First-principles data

Al2 Ca3 Te6 [R3]; HSE06; calculated bandgap energy: 1.45 eV
Bi2 O2 Se1 [I4/mmm]; r2SCAN; average volume per atom: 18.7 Å^3/atom [expt.: volume 18.49 Å³/atom (diffraction)]
FeNbVO6 [P1]; BEEF-vdW; largest on-site spin moment: 3.583 Bohr magnetons
SrSc2HfO6 [R-3]; r2SCAN; conduction-band effective mass: 1.41 m_0
Pb3 Se1 Te3 Zn1 [Pm]; HSE03; calculated minimum direct band gap: 1.361 eV; hole eff. mass (directional harmonic avg.): 0.567 m_0
Ag1 Cu1 Ge1 Pb1 S3 Se1 [P1]; PET-OMat-S (machine-learned potential); average volume per atom: 23.5 Å^3/atom
Al2 Mn1 V1 [F-43m]; LDA (remark: doubtful: the gap is so narrow that the bands may be inverted); conduction-band effective mass: 0.80 m_0
Hf2Si [I4/mcm], -1% uniaxial strain along [110]; TM; average DOS within approximately ±0.2 eV of the Fermi level: 0.398 states/eV per atom; total energy per atom referenced to zero strain: 1.523 meV per atom; uniaxial stress (tension positive): -2.575 GPa
YPdMgGe2 [I-4m2]; PBEsol; lowest Γ-point phonon frequency excluding acoustic modes (imaginary reported as negative): 92.87 cm⁻¹
Pt2Mo-type MoNi2; r2SCAN; average DOS within approximately ±0.2 eV of the Fermi level: 0.683 states/eV per atom; ⟨v_F⟩: 3.989 10⁵ m/s; direction-averaged ω_p: 5.426 eV; product of resistivity and electron mean free path, averaged over directions: 8.248 10⁻¹⁶ Ω m²
L21 NbRu2Al, uniaxially strained by -1.6% along [001]; PBEsol; average DOS within approximately ±0.2 eV of the Fermi level: 0.083 states/eV per atom; total energy per atom referenced to zero strain: 4.048 meV per atom; uniaxial stress (tension positive): -5.713 GPa
La1 Li1 Pt1 Sn1 [F-43m]; PBEsol; K_0: 92 GPa
O [P4_2/mnm], 4.5 GPa; HSE06+D3; magnetization M: 1.00 μB per atom
As1 Cl1 Mg4 Se2 [I4/mmm]; PET-OMAD-S (machine-learned potential); E_f: -1.14 eV per atom
As2 Ga4 In1 N2 Sb1 [Cm]; r2SCAN; mean nearest-neighbour (NN) distance of arsenic for a coordination number of 4: 2.468 Å; mean nearest-neighbour (NN) distance of nitrogen for a coordination number of 4: 2.103 Å
Au2 In1 [I4/mmm]; PBEsol; average volume per atom: 18.7 Å^3/atom
Rh5Mg [Cmmm]; HSE06 (remark: without LO-TO splitting); maximum zone-center phonon frequency (no LO-TO splitting): 314 cm⁻¹
ordered Sn0.75Ge0.25 [P-4m2]; r2SCAN; crystallographic density D_x: 5.554 g/cc; mean NN distance: 2.723 Å; mean nearest-neighbour (NN) distance of germanium for a coordination number of 4: 2.693 Å; mean nearest-neighbour (NN) distance of tin for a coordination number of 4: 2.772 Å
Hg2 Se3 Te1 Zn2 [C2]; PET-MAD-S 1.6 (machine-learned potential); average volume per atom: 27.3 Å^3/atom
Au1 Cl3 K4 [Pm-3m]; LDA; conduction-band effective mass: 0.61 m_0
Hg1 Pb4 Se4 Te1 [I4/m]; PET-OMAD-S (machine-learned potential); E_f: -0.40 eV per atom
Be2 Cd3 Te5 [I-4m2]; PBEsol; E_f: -0.31 eV per atom
Si5C [P3m1], on the lattice of Ge5C; r2SCAN (remark: without LO-TO splitting); maximum zone-center phonon frequency (no LO-TO splitting): 670 cm⁻¹
Rb2HfCl2I4 [C2/m]; LAK; calculated bandgap energy: 2.81 eV
Sr2PbS3 [P-3m1]; LDA; hole eff. mass (directional harmonic avg.): 0.450 m_0
α-PbO2-type GeO2; r2SCAN+D3(BJ)-ATM; static dielectric constant κ: 12.9 [expt.: GeO2 (P42/mnm): static permittivity 14.5 (single crystal, in the basal plane, infrared reflectance)]
Al3 Pd2 Y1 [P6/mmm], biaxial ε_∥ = +1.5%, (10-10) plane; PBEsol; average volume per atom: 17.5 Å^3/atom
GeSnS2Se2 [Pm]; r2SCAN+rVV10 (remark: doubtful); hole eff. mass (directional harmonic avg.): 0.557 m_0
Ge1 O4 Zn2 [Cmmm]; HSE06; calculated bandgap energy: 2.95 eV [expt.: Ge1 O4 Zn2 (R-3): band gap 4.68 eV]
Se2 Si1 [I-42d]; HSE06; calculated bandgap energy: 3.48 eV [expt.: Se2 Si1 (phase not stated): band gap 2.4 eV]
NbRhGe [F-43m], +1.5% uniaxial strain along [110]; PBEsol (remark: doubtful); average electronic part of the relative permittivity: 22.86; mean long-wavelength refractive index: 4.781
Al3 Mn1 Rh2 [P4/mmm], under biaxial strain of +1.5% in the (001) plane, other dimensions fixed; r2SCAN; magnetization M: 0.46 μB per atom